- MgZn5O6 (Cm): PBE0@PBE theoretical minimum vertical band gap 3.531 eV
- Y3Sc3GaN7 (R3m), lattice parameters set to Y3Sc3InN7 values: SCAN theoretical minimum vertical band gap 1.451 eV
- L12 Pt3Ag (Pm-3m): DFT (r2SCAN) ⟨vF⟩ 4.385 10⁵ m/s
- Pt7NiGe4Si4 (Pm), +1.5% (001) biaxial strain: SCAN average DOS within approximately ±0.4 eV of the Fermi level 0.268 states/eV per atom
- PtCu2 (P-3m1): PET-OMat-S (machine-learned potential) heat of formation -0.11 eV atom⁻¹
- AlNbO4 (P-4m2): DFT (PBE) theoretical energy band gap 2.28 eV
- GaAl2P2N (P3m1): DFT (PBE) (remark: without LO-TO splitting) highest-frequency Γ mode without LO–TO splitting 646 cm-1
- TaAgAl2 (I4/mmm), lattice parameters set to TaNiAl2 values: DFT (PBE) average DOS within approximately ±0.2 eV of the Fermi level 1.106 states/eV per atom, ⟨vF⟩ 2.334 10⁵ m/s
- Ga6P5As (C222): PET-OMAD-S (machine-learned potential) V/N 20.5 A^3/atom
- ZrTi2MoN4 (R3m), +3.38% shear, axes [0001] and [1-100]: DFT (r2SCAN) average DOS within approximately ±0.2 eV of the Fermi level 0.444 states/eV per atom
- TiO2 (P3221): rSCAN V/N 19.7 A^3/atom [observed: TiO2 (P42/mnm): volume = 10.41 Å³/atom (diffraction)]
- MoRu (P-6m2), -2.4% (0001) biaxial strain: MACE-MPA-0 (machine-learned potential) (remark: without LO-TO splitting) highest-frequency Γ mode without LO–TO splitting 128 cm-1
- In2GaAl2P5 (R3m), uniaxial strain ε = +3.6% along [1-100]: SevenNet-l3i5 (machine-learned potential) ΔE vs. the undeformed cell 8.857 meV atom⁻¹, longitudinal stress in uniaxial tension (+) or compression (−) 3.536 GPa
- CuSnAlAs2 (Pmmm): SevenNet-l3i5 (machine-learned potential) heat of formation 0.16 eV atom⁻¹
- ReO3 (P6322), +3% biaxial strain in the (0001) plane, other dimensions held: DFT (PBEsol) (remark: without LO-TO splitting) highest-frequency Γ mode without LO–TO splitting 858 cm-1
- Cd2SeTe (R3m), +2.4% (0001) biaxial strain: GLLB-SC theoretical minimum vertical band gap 0.798 eV
- Mn2S3 (R-3c): DFT (LDA) (remark: not the ground state) magnetization M 0.80 μ_B/atom
- K2HgO2 (I4/mmm), uniaxial strain ε = -0.5% along [110]: DFT (PBEsol) V/N 21.1 A^3/atom [observed: unstrained K2HgO2 (I4/mmm): volume = 21.47 Å³/atom (diffraction)]
- CuZnO2 (Pmma): rev-vdW-DF2 average DOS within approximately ±0.4 eV of the Fermi level 0.356 states/eV per atom
- Cu3PAs (Pmm2): PET-MAD-S 1.6 (machine-learned potential) frequency of the lowest Γ-point optical mode (negative values denote imaginary frequencies) 90.38 cm-1
- CdHgSe2 (P-4m2): PET-MAD-S 1.6 (machine-learned potential) ΔE relative to P3m1 -0.05 meV atom⁻¹
- ScAl2N3 (P3m1), lattice parameters set to GaAl2N3 values: PET-OMat-S (machine-learned potential) frequency of the lowest Γ-point optical mode (negative values denote imaginary frequencies) 117.4 cm-1
- Zr3Cu (Pm-3m): DFT (PBE) average DOS within approximately ±0.2 eV of the Fermi level 1.267 states/eV per atom, ⟨vF⟩ 2.833 10⁵ m/s
- NiMo2 (Fm-3m): DFT (LDA) average DOS within approximately ±0.2 eV of the Fermi level 1.292 states/eV per atom
- Cs2BaGeI6 (P4/mmm), under an applied pressure of 1.5 GPa: DFT (PBE) theoretical energy band gap 1.30 eV
- Mg4SnN4 (P-43m): DFT (PBE) (remark: doubtful) ε(0) 14.0
- MgCdZn2O4 (P3m1), uniaxial strain ε = -2% along [11-20]: DFT (PBE) V/N 13.3 A^3/atom
- PdZnAl4 (I422): PET-OMat-S (machine-learned potential) V/N 16.3 A^3/atom
- hexagonal Ni2In: PW91 V/N 14.1 A^3/atom [observed: volume = 12.97 Å³/atom (diffraction)]
- LiMnGe2O6 (C222): PBE+U a 5.723 Å, b lattice parameter 10.58 Å, lattice parameter c 5.023 Å
- RbBe2BO3F2 (R32): MACE-MPA-0 (machine-learned potential) V/N 13.4 A^3/atom [observed: volume = 12.53 Å³/atom (293 K, diffraction)]
- HfTa3 (Cmmm): DFT (PBEsol) d_max from Ta to its first coordination shell 3.420 Å